Simulation summary

Compound; Space group; System; Functional; Remark; Result; measured
Ca2CuO3; Immm; +1% uniaxial strain along [001]; DFT (PBEsol); without LO-TO splitting; maximum zone-center phonon frequency (no LO-TO splitting) 668 1/cm; unstrained Ca2CuO3 (Immm): highest zone-centre phonon = 670 cm⁻¹ (powder, FTIR transmission)
Al4N3P; P-43m, cubic; at 12 GPa; DFT-LDA; -; volume per atom 11.6 Å³ per atom; -
W3Ta; Ama2, orthorhombic; -; DFT (r2SCAN); -; "crystallographic density Dx 18.32 g/cm3; mean distance to the closest neighbouring atom 2.621 Å; lattice parameter a 5.098 Å; b 7.219 Å; length of lattice vector c 7.218 Å; ⟨d⟩ from the Ta site to its 14 NNs 2.964 Å"; -
TaVGa; Imma, orthorhombic; -; HSE12s; -; volume per atom 15.0 Å³ per atom; -
BaCaZn2Sn2; P-3m1, trigonal; -; DFT (PBEsol); -; "νH 0.215; speed of sound (longitudinal, polycrystalline) 3.814 km/s; transverse wave speed cT in a polycrystalline solid 2.298 km/s; θD from elastic constants 254.4 K"; -
Y2ZrN3; P-3m1, trigonal; at 8 GPa; hybrid DFT (HSE06); without LO-TO splitting; maximum zone-center phonon frequency (no LO-TO splitting) 547 1/cm; -
Rb4NbO4; C2/m; -; r2SCAN+rVV10; -; formation energy per atom -1.80 eV/atom; -
YZr2N3; I4/mmm, tetragonal; -; rev-vdW-DF2; -; average DOS within approximately ±0.2 eV of the Fermi level 0.272 states/eV per atom; -